hexagonal Co3Zr3Ge2Si (P-6, hexagonal) was studied in DFT (r2SCAN), where its density of electronic states g(E) within roughly 0.2 eV on either side of the Fermi level equals 0.413 states/eV per atom and its electron spin polarization in an energy window around EF equals -6.67 %.

Within DFT (LDA), a two-dimensional crystal of Sn2ZrHfTe8 (under an in-plane biaxial strain of +1.5%) is found to have a density of electronic states g(E) within roughly 0.2 eV on either side of the Fermi level of 0.351 states/eV per atom.

Within DFT-PBEsol, orthorhombic InCuAsCl (I212121, orthorhombic) ((100) biaxial strain, ε = +2%) (remark: doubtful) is found to have a density of electronic states g(E) within roughly 0.2 eV on either side of the Fermi level of 0.025 states/eV per atom.

Within RPBE, rhombohedral GaZn4HgOs2 (R-3m, rhombohedral) is found to have a density of electronic states g(E) within roughly 0.2 eV on either side of the Fermi level of 0.415 states/eV per atom.

LaPdCu4 (R3m) (at 9 GPa) was studied in DFT-PBEsol, where its density of electronic states g(E) within roughly 0.2 eV on either side of the Fermi level equals 0.478 states/eV per atom.

Within WC, a two-dimensional crystal of ReWSSe3 is found to have a density of electronic states g(E) within roughly 0.2 eV on either side of the Fermi level of 0.412 states/eV per atom.

hexagonal WNbS4 (P-6m2, hexagonal) ((0001) biaxial strain, ε = +1%) was studied in GFN1-xTB (tight binding), where its density of electronic states g(E) within roughly 0.2 eV on either side of the Fermi level equals 0.761 states/eV per atom, its strain energy per atom equals 2.163 meV atom⁻¹ and its mean in-plane normal stress in the tension-positive convention equals 1.827 GPa.

Within revPBE+SOC, a sheet of SnSTe (on the lattice of MoSTe) is found to have a density of electronic states g(E) within roughly 0.2 eV on either side of the Fermi level of 0.614 states/eV per atom.

Within PBEsol+D3(BJ)-ATM, hexagonal CuAl (P-6m2, hexagonal) is found to have a density of electronic states g(E) within roughly 0.2 eV on either side of the Fermi level of 0.228 states/eV per atom.

Within DFT (r2SCAN), tetragonal NiCoHfSi2 (I-4m2, tetragonal) is found to have a density of electronic states g(E) within roughly 0.2 eV on either side of the Fermi level of 0.397 states/eV per atom, an electron spin polarization in an energy window around EF of 4.03 % and a largest local spin magnetic moment μ_spin of 0.841 Bohr magnetons.

Within DFT-PBE, trigonal YSc2N3 (P-3m1, trigonal) is found to have a density of electronic states g(E) within roughly 0.2 eV on either side of the Fermi level of 0.020 states/eV per atom.

Within DFT-PBE, hexagonal MoVS2Se2 (P-6m2, hexagonal) (at a pressure of 1.5 GPa) is found to have a density of electronic states g(E) within roughly 0.2 eV on either side of the Fermi level of 0.254 states/eV per atom, an electron spin polarization in an energy window around EF of -9.02 % and a largest local spin magnetic moment μ_spin of 0.738 Bohr magnetons.

Within DFT-PBEsol, orthorhombic TiWGe2 (Pmm2, orthorhombic) (-0.75% uniaxial deformation along [001]) is found to have a density of electronic states g(E) within roughly 0.2 eV on either side of the Fermi level of 0.406 states/eV per atom, a mean magnitude of the group velocity on the Fermi surface of 5.878 10⁵ m/s, a strain energy per atom of 0.424 meV atom⁻¹ and an axial stress under uniaxial loading (tensile positive) of -1.277 GPa.

cubic Co (Fm-3m, cubic) was studied in DFT-PBE, where its density of electronic states g(E) within roughly 0.2 eV on either side of the Fermi level equals 1.179 states/eV per atom, its mean magnitude of the group velocity on the Fermi surface equals 3.719 10⁵ m/s, its electron spin polarization in an energy window around EF equals -73.54 %, its isotropic shear modulus μ (Hill approximation) equals 104.3 GPa, its isotropic Young's modulus in the Voigt–Reuss–Hill (VRH) scheme equals 269.6 GPa and its C11 equals 298.9 GPa. As measured, it has a Young's modulus of 199.7 GPa (β (fcc), 298 K) and a C11 of 225 GPa (298 K). As measured, Co (P63/mmc) has a shear modulus of 76.3 GPa.

Zr2CSn MAX phase (+0.8% uniaxial deformation along [11-20]) was studied in DFT-PBE, where its density of electronic states g(E) within roughly 0.2 eV on either side of the Fermi level equals 0.408 states/eV per atom, its strain energy per atom equals 0.594 meV atom⁻¹ and its axial stress under uniaxial loading (tensile positive) equals 1.448 GPa.

Within DFT (r2SCAN), WMoGeSi3 (Amm2) (-1.5% uniaxial strain along [010]) (remark: doubtful) is found to have a density of electronic states g(E) within roughly 0.2 eV on either side of the Fermi level of 0.085 states/eV per atom.

rhombohedral Ni4GeSi3 (R3, rhombohedral) ((0001) biaxial strain, ε = +1%) was studied in DFT-PBEsol, where its density of electronic states g(E) within roughly 0.2 eV on either side of the Fermi level equals 0.361 states/eV per atom.

Within DFT (LDA), orthorhombic Re2V2TaSc (Imm2, orthorhombic) (+3.38% [001]/[010] shear strain) is found to have a density of electronic states g(E) within roughly 0.2 eV on either side of the Fermi level of 0.482 states/eV per atom, a strain energy per atom of 4.981 meV atom⁻¹ and a shear stress τ of 3.010 GPa.

Within DFT (r2SCAN), a two-dimensional crystal of VSe2 (under an in-plane biaxial strain of +1%) (remark: not the ground state) is found to have a density of electronic states g(E) within roughly 0.2 eV on either side of the Fermi level of 0.444 states/eV per atom, an electron spin polarization in an energy window around EF of 82.14 % and a largest local spin magnetic moment μ_spin of 1.357 Bohr magnetons.

monoclinic La5N4Sb (C2/m, monoclinic) was studied in DFT-PBEsol, where its density of electronic states g(E) within roughly 0.2 eV on either side of the Fermi level equals 0.190 states/eV per atom.

hexagonal Tl (P63/mmc, hexagonal) ((0001) biaxial strain, ε = +1%) was studied in DFT (r2SCAN), where its density of electronic states g(E) within roughly 0.2 eV on either side of the Fermi level equals 0.415 states/eV per atom, its mean magnitude of the group velocity on the Fermi surface equals 11.11 10⁵ m/s and its mean in-plane normal stress in the tension-positive convention equals 0.514 GPa.

trigonal Ge2As2O5 (P-3m1, trigonal) (in the Ge2V2O5 lattice) was studied in DFT (LDA), where its density of electronic states g(E) within roughly 0.2 eV on either side of the Fermi level equals 0.751 states/eV per atom.

tetragonal Nb2PbCaO6 (P4mm, tetragonal) was studied in SCAN, where its density of electronic states g(E) within roughly 0.2 eV on either side of the Fermi level equals 0.314 states/eV per atom.

ZnSbAsO (P4/nmm) (at 3 GPa) was studied in DFT (LDA), where its density of electronic states g(E) within roughly 0.2 eV on either side of the Fermi level equals 0.098 states/eV per atom.

Within DFT-PBE, a two-dimensional crystal of FeSe (remark: doubtful) is found to have a density of electronic states g(E) within roughly 0.2 eV on either side of the Fermi level of 0.677 states/eV per atom.

Within DFT-PBEsol, tetragonal TaZnSrO4 (I4mm, tetragonal) (in the SrZnRuO4 lattice) is found to have a density of electronic states g(E) within roughly 0.2 eV on either side of the Fermi level of 0.292 states/eV per atom.

TiN (+1.6% uniaxial deformation along [111]) was studied in DFT (LDA), where its density of electronic states g(E) within roughly 0.2 eV on either side of the Fermi level equals 0.398 states/eV per atom, its mean magnitude of the group velocity on the Fermi surface equals 7.349 10⁵ m/s, its strain energy per atom equals 3.294 meV atom⁻¹ and its axial stress under uniaxial loading (tensile positive) equals 7.215 GPa.

Within DFT-PBE, orthorhombic MoTi (Pmm2, orthorhombic) is found to have a density of electronic states g(E) within roughly 0.2 eV on either side of the Fermi level of 1.135 states/eV per atom.

rhombohedral NiPdPtFe (R3m, rhombohedral) ((10-10) biaxial strain, ε = +2%) was studied in LAK, where its density of electronic states g(E) within roughly 0.2 eV on either side of the Fermi level equals 0.798 states/eV per atom, its mean magnitude of the group velocity on the Fermi surface equals 4.010 10⁵ m/s, its electron spin polarization in an energy window around EF equals -62.10 % and its largest local spin magnetic moment μ_spin equals 3.200 Bohr magnetons.

cubic InIrP (F-43m, cubic) was studied in TPSS, where its density of electronic states g(E) within roughly 0.2 eV on either side of the Fermi level equals 0.528 states/eV per atom and its mean magnitude of the group velocity on the Fermi surface equals 5.645 10⁵ m/s.

rutile TaO2 was studied in DFT-PBE, where its density of electronic states g(E) within roughly 0.2 eV on either side of the Fermi level equals 0.407 states/eV per atom.

HfZr2TiN4 (Imm2) (+0.75% biaxial strain in the (001) plane) was studied in DFT-PBE, where its density of electronic states g(E) within roughly 0.2 eV on either side of the Fermi level equals 0.304 states/eV per atom, its strain energy per atom equals 2.102 meV atom⁻¹ and its mean in-plane normal stress in the tension-positive convention equals 4.032 GPa.